Simulation summary

Calculations on rocksalt NaI with MS2 yield an atomic volume of 33.5 A^3/atom. Experiment gives it a volume of 33.90 Å³/atom (diffraction). With DFT (PBEsol), we obtain for Fe2OSe (R-3m, #166) an atomic volume of 12.3 A^3/atom. With DFT (r2SCAN), we obtain for MoPtSeTe3 (P3m1, #156) a density of electronic states g(E) within roughly 0.2 eV on either side of the Fermi level of 0.495 states/eV per atom. Calculations on Hf2SiGe (Pmmm, #47) with DFT (LDA) yield an atomic volume of 17.2 A^3/atom. Calculations on WSSe (Pm, #6) (-3.6% biaxial strain in the (001) plane, other dimensions held) with GFN1-xTB (tight binding) yield a calculated bandgap of 1.09 eV. When WSSe (P3m1) is measured, the optical gap is 1.89 eV (film, 1 layer, 4 K, reflectance contrast and photoluminescence). With DFT (r2SCAN), we obtain for AgCu2Sn (P-6m2, #187) (+0.8% biaxial strain in the (0001) plane) a calculated bandgap of 0.00 eV. Calculations on w-BN (P63mc) with DFT (LDA) yield a direction-averaged hole mass m_h (harmonic mean) of 0.700 mₑ. Calculations on Cu2O (Pn-3m) (+2.4% biaxial strain in the (111) plane) with optB88-vdW yield a wavenumber of the lowest-lying optical phonon at the Brillouin zone centre (negative if imaginary) of -53.91 cm^-1. Calculations on zircon-type BNbO4 with DFT (r2SCAN) yield an ε(0) of 16.8. Calculations on CdSiMoO6 (P312, #149) with DFT (PBEsol) yield a length of lattice vector a of 4.934 angstrom, a c-axis length of 4.788 angstrom, a calculated density of 5.469 g/cm^3, a mean nearest-neighbour distance of 1.863 angstrom, a shortest Cd nearest-neighbour distance of 2.312 angstrom and a distance from cadmium to the furthest atom in its first coordination sphere of 2.312 angstrom. With DFT (PBE), we obtain for HfSnO4 (P21/m) an atomic volume of 11.9 A^3/atom. With DFT (PBE), we obtain for NbTaSi2 (Immm) (remark: doubtful: it includes the strain energy of another functional's geometry) a formation energy per atom of -0.27 eV per atom.